First-principles data

1. CdHg2S3 (space group Cc): DFT (PBEsol) average volume per atom 25.3 Å^3/atom
2. NbW$_3$S$_8$ (space group No. 166): rev-vdW-DF2 average volume per atom 18.3 Å^3/atom
3. Ca$_2$Ir$_2$Al (space group No. 71): DFT (PBEsol) average volume per atom 20.0 Å^3/atom
4. NbNi3 (space group P63/mmc): DFT (r2SCAN) average volume per atom 12.0 Å^3/atom [measured: NbNi3 (Pmmn): volume 12.44 Å³/atom (diffraction)]
5. Al$_2$Ge$_2$O$_7$ (space group No. 14): MACE-MPA-0 (machine-learned potential) average volume per atom 11.8 Å^3/atom [measured: Al2Ge2O7 (C2/c): volume 11.39 Å³/atom (diffraction)]
6. SrCa$_2$N$_2$ (space group No. 164): DFT (r2SCAN) average volume per atom 18.5 Å^3/atom
7. ordered CdS$_{0.75}$Se$_{0.25}$ (space group No. 31): DFT (PBEsol) average volume per atom 25.5 Å^3/atom
8. BaCoGa$_2$ (space group No. 11): DFT (PBEsol) average volume per atom 20.8 Å^3/atom
9. GeSi$_5$ (space group No. 11): hybrid DFT (HSE06) average volume per atom 20.5 Å^3/atom
10. LuCuCoAsP (space group No. 20): SevenNet-l3i5 (machine-learned potential) (remark: doubtful: it relaxed to a cell whose proportions differ from the given one's by over 8%) average volume per atom 15.1 Å^3/atom
11. Pd$_4$Pt$_4$In (space group No. 139): hybrid DFT (HSE06) average volume per atom 15.4 Å^3/atom
12. ZnO (space group I4cm): hybrid DFT (HSE06) average volume per atom 13.4 Å^3/atom [measured: ZnO (P63mc): volume 11.80 Å³/atom (diffraction)]
13. AgPd4Sn (space group F-43m): PET-OMat-S (machine-learned potential) average volume per atom 17.7 Å^3/atom
14. Al$_2$Te$_3$ (space group No. 148): SCAN+rVV10 average volume per atom 27.0 Å^3/atom
15. GaAlTe$_3$ (space group No. 9): hybrid DFT (HSE06) average volume per atom 32.2 Å^3/atom
16. In$_4$Ga$_3$BSb$_8$ (space group No. 156): MS-B86bl average volume per atom 30.8 Å^3/atom
17. SrAg$_4$ (space group No. 69): MACE-MPA-0 (machine-learned potential) average volume per atom 24.3 Å^3/atom
18. PdPtSe4 (space group P21/c): rMS-RPBEl average volume per atom 19.6 Å^3/atom
19. Ti5Re2Mo (space group Pmm2): DFT (r2SCAN) average volume per atom 15.9 Å^3/atom
20. Ta$_2$NiAl$_3$ (space group No. 194): EAM (force field) (remark: doubtful: it relaxed to a cell whose proportions differ from the given one's by over 8%) average volume per atom 16.0 Å^3/atom
21. ScAgZrS$_4$ (space group No. 74): DFT (r2SCAN) average volume per atom 22.1 Å^3/atom
22. KClF$_2$ (space group No. 166): DFT (PBEsol) average volume per atom 23.0 Å^3/atom
23. LiSnPbCl5 (space group P1): MACE-MPA-0 (machine-learned potential) average volume per atom 30.6 Å^3/atom
24. TaV$_5$C$_4$ (space group No. 12): DFT (PBEsol) average volume per atom 10.6 Å^3/atom